DFT results

Calculations on TiCl$_{4}$ (tetrachlorotitanium) [P2$_{1}$/c, No. 14] with r2SCAN meta-GGA yield a mean atomic volume of 32 Å³ per atom. Experimentally, TiCl4 (P21/c) has a volume of 29.62 Å³/atom (150 K, diffraction).